formula  space group  system  method  remark  result  measured
indium (In)  I4/mmm  +3% biaxial strain parallel to (100), zero out-of-plane strain  rev-vdW-DF2  -  density of states within about 0.2 eV of the Fermi level 0.475 states/eV per atom; mean Fermi velocity 14.05 10⁵ m/s; Drude plasma energy (mean over directions) 9.629 eV; resistivity times mean free path, ρλ (mean over directions) 7.844 10⁻¹⁶ Ω m²; mean in-plane stress, positive in tension 2.097 GPa  unstrained In (I4/mmm): plasma energy 10.9 eV (unrestricted Drude plus two-Lorentz fit)
1T-silicon ditelluride  -  keeping the AsTe2 lattice  HSE06 hybrid DFT  -  density of states within about 0.2 eV of the Fermi level 0.517 states/eV per atom  -
intermetallic VRu2Zn  P4/mmm  at p = 16 GPa  WC  -  density of states within about 0.2 eV of the Fermi level 0.639 states/eV per atom; mean Fermi velocity 3.667 10⁵ m/s  -
intermetallic Ta3Mo5  P4mm  -  AM05  -  density of states within about 0.2 eV of the Fermi level 0.536 states/eV per atom  -
intermetallic NbRu2RhAl2  P4mm  -  DFT (PBEsol)  -  density of states within about 0.2 eV of the Fermi level 0.496 states/eV per atom; shear modulus (Hill average) 90.74 GPa; Young's modulus (Hill average) 239.1 GPa; elastic constant C11 299.1 GPa; elastic constant C12 143.3 GPa; elastic constant C13 192.1 GPa  -
AuPbAs (gold lead arsenide)  P3m1  -  LDA+SOC  -  density of states within about 0.2 eV of the Fermi level 0.208 states/eV per atom  -
famatinite-type Cu3SbSe4  -  -  HSE06 hybrid DFT  -  density of states within about 0.2 eV of the Fermi level 0.059 states/eV per atom  -
intermetallic TaNbRu3  Cmcm  -  r²SCAN+SOC  -  density of states within about 0.2 eV of the Fermi level 0.607 states/eV per atom  -
Sc4Ge2Br3Cl  Cm  -  TM  -  density of states within about 0.2 eV of the Fermi level 0.181 states/eV per atom  -
copper germanide (Cu3Ge)  Pm-3m  -  r2SCAN meta-GGA  -  density of states within about 0.2 eV of the Fermi level 0.302 states/eV per atom; mean Fermi velocity 10.18 10⁵ m/s  -
intermetallic Hf4VRu  P4/mmm  -  r2SCAN meta-GGA  not the ground state  density of states within about 0.2 eV of the Fermi level 0.833 states/eV per atom; spin polarisation near the Fermi level -9.97 %; largest spin moment on one atom 2.337 μB; Drude plasma energy (mean over directions) 3.873 eV; Drude plasma energy (in the basal plane) 4.378 eV; Drude plasma energy (along c) 2.584 eV  -
intermetallic Cd4LaY  F-43m  keeping the Mg4LaY lattice  WC  -  density of states within about 0.2 eV of the Fermi level 0.935 states/eV per atom  -
Sc6Ga2N  Fm-3m  -  HSE06 hybrid DFT  -  density of states within about 0.2 eV of the Fermi level 0.707 states/eV per atom  -
intermetallic Hf2RhAg3  P4mm  -  DFT (PBEsol)  -  density of states within about 0.2 eV of the Fermi level 0.585 states/eV per atom; elastic constant C11 155.8 GPa; elastic constant C12 177.0 GPa; elastic constant C13 117.7 GPa; elastic constant C33 232.9 GPa; elastic constant C44 69.39 GPa  -
AuPd4  I4/mmm  -  DFT (PBEsol)  -  density of states within about 0.2 eV of the Fermi level 1.252 states/eV per atom  -
intermetallic ScTiAl6  P4/mmm  -  vdW-DF3-opt1  -  density of states within about 0.2 eV of the Fermi level 0.369 states/eV per atom  -
intermetallic BaRh2Ga  R-3m  -  rev-vdW-DF2  -  density of states within about 0.2 eV of the Fermi level 0.736 states/eV per atom; mean Fermi velocity 3.540 10⁵ m/s  -
intermetallic TaIrNi  Imm2  -  r²SCAN+rVV10  -  density of states within about 0.2 eV of the Fermi level 0.536 states/eV per atom; mean Fermi velocity 3.394 10⁵ m/s  -
WSeTe  C2/m  -  optPBE-vdW  -  density of states within about 0.2 eV of the Fermi level 0.265 states/eV per atom  -
MgAuZn  Imma  -  DFT (PBEsol)  -  density of states within about 0.2 eV of the Fermi level 0.252 states/eV per atom; Drude plasma energy (mean over directions) 6.348 eV; resistivity times mean free path, ρλ (mean over directions) 12.97 10⁻¹⁶ Ω m²  -
TiCr2SiC4  P3m1  -  BEEF-vdW  -  density of states within about 0.2 eV of the Fermi level 0.390 states/eV per atom  -
tetragonal yttrium dicarbide  I4/mmm  +2% biaxial strain parallel to (001), zero out-of-plane strain  rSCAN  -  density of states within about 0.2 eV of the Fermi level 0.250 states/eV per atom; mean Fermi velocity 9.469 10⁵ m/s; energy relative to the unstrained cell 8.475 meV/atom; mean in-plane stress, positive in tension 4.796 GPa  -
intermetallic Ti4IrZn3  P4/mmm  keeping the Sc4IrZn3 lattice  vdW-DF-cx  -  density of states within about 0.2 eV of the Fermi level 1.020 states/eV per atom  -
intermetallic ScAgCuCd  F-43m  keeping the ScAgCuIn lattice  DFT (PBEsol)  -  density of states within about 0.2 eV of the Fermi level 0.622 states/eV per atom; mean Fermi velocity 5.112 10⁵ m/s  -